Computed values

* HfZr$_3$CN$_3$ (R3m, #160): DFT-PBEsol density of electronic states g(E) within roughly 0.2 eV on either side of the Fermi level 0.304 states/eV per atom
* PtNi$_3$SiGe$_3$ (Pm, #6), uniaxially strained by -1.6% along [001]: SevenNet-0 (machine-learned potential) strain energy E$_s$ 0.737 meV per atom, uniaxial stress σ (positive in tension) -1.049 GPa
* FeNiTi$_2$O$_6$ (R3, #146): DFT-PBE largest local spin magnetic moment μ$_{spin}$ 3.666 μB
* AuMn2NiO4 (Pmmm): DFT-PBEsol magnetic moment per atom 1.14 μ_B/atom
* Ge$_3$Si$_3$N$_8$ (C2, #5), +3% [010]/[001] shear strain: HSE06@PBE calculated VBM–CBM gap 4.60 eV
* CdSnN$_2$ (R3m, #160): DFT-PBE ρ 6.598 g/cm^3, mean nearest-neighbour (NN) spacing 2.108 angstrom, lattice constant a 3.561 angstrom, c-axis lattice parameter 17.81 angstrom, Cd-site bond length averaged over the 4 nearest neighbours 2.247 angstrom
* cubic TiS$_2$ (Fd$\bar{3}$m, #227): PET-OMat-S (machine-learned potential) formation energy -1.27 eV atom⁻¹; vs lab value: TiS2 (P-3m1): formation enthalpy -407 kJ/mol, or -1.406 eV/atom (powder, thermochemical tables of Kubaschewski et al.)
* Sn$_7$Si (P3m1, #156), biaxial ε$_∥$ = +1.5%, (10$\bar{1}$0) plane: PET-OMAD-S (machine-learned potential) strain energy E$_s$ 3.590 meV per atom, average in-plane stress (σ$_{xx}$ + σ$_{yy}$)/2 (tensile > 0) 1.145 GPa